Computed values

Compound; Space group; Case; measured; Method; Volume per atom [Å3/atom]
Y2MoN4; Fddd; -; -; r2SCAN meta-GGA; 14.8
Fe2VS4; P-3m1, trigonal; -; -; r2SCAN meta-GGA; 19.7
MgAuInS2; P21/m, monoclinic; -; -; r²SCAN+rVV10; 20.6
Ti7Co3Zn2C7; P4/mmm, tetragonal; -; -; DFT (PBEsol); 10.4
YGeO3; C2/m; -; -; r2SCAN meta-GGA; 14.6
η-TiNi3; P63/mmc; -; volume 11.67 Å³/atom (diffraction); r2SCAN meta-GGA; 11.4
ZnNiBO4; Pnma, orthorhombic; -; -; r²SCAN+U; 9.0
MnVSe3F; P1, triclinic; -; -; r²SCAN+rVV10; 20.2
K3MoO5; I4/m, tetragonal; -; -; r²SCAN+rVV10; 18.9
SnV2O5; Cmcm, orthorhombic; -; -; r²SCAN+U+rVV10; 12.2
HfMoFe4Ga2; P4/mmm; -; -; r2SCAN meta-GGA; 13.6
Ca2Ga(CN2)2N; P21, monoclinic; -; -; r2SCAN meta-GGA; 13.2
BaCaGe2O6; C2/c; no spin; -; r2SCAN meta-GGA; 15.2
MgAl2SiO6; P212121; -; -; r2SCAN meta-GGA; 10.0
Ba6Zn4N3; P-3; no spin; -; r2SCAN meta-GGA; 28.0
SrCuZnF7; P-1; -; -; r2SCAN meta-GGA; 12.1
Mg3MoO6; R3, rhombohedral; -; -; r2SCAN meta-GGA; 10.5
LaGa3O3; P21/m, monoclinic; -; -; r2SCAN meta-GGA; 18.7
SiSe2; Cmce; -; SiSe2 (Ibam): volume 28.25 Å³/atom (diffraction); r²SCAN+rVV10; 26.2
SiTeSe; R-3m, rhombohedral; -; -; r²SCAN+rVV10; 24.6
Sc3BSe6; P1, triclinic; -; -; r²SCAN+rVV10; 22.6
TlSbS2; R-3m; -; TlSbS2 (P-1): volume 26.66 Å³/atom (diffraction); r²SCAN+rVV10; 25.5
BaRu2O5; R3m, rhombohedral; -; -; r2SCAN meta-GGA; 12.0
Au2RuMoO6; P21/m; -; -; r²SCAN+U; 16.5
Mn3CoP3; Cmc21; -; -; r²SCAN+rVV10; 13.2
Sr2ZnI6; P-1, triclinic; -; -; r2SCAN meta-GGA; 45.3
PrEuTiO4; Pc; -; -; r²SCAN+U; 13.9
SrSnC; Ama2, orthorhombic; -; -; r2SCAN meta-GGA; 25.3
NaAuF2; R-3m, rhombohedral; -; -; r2SCAN meta-GGA; 14.9
Na2LaSe; P4/nmm, tetragonal; -; -; DFT (PBEsol); 33.2
CrTa8Nb7S8; P4mm, tetragonal; -; -; r²SCAN+rVV10; 17.0
TiFeAl2; I4/mmm, tetragonal; -; -; r2SCAN meta-GGA; 14.2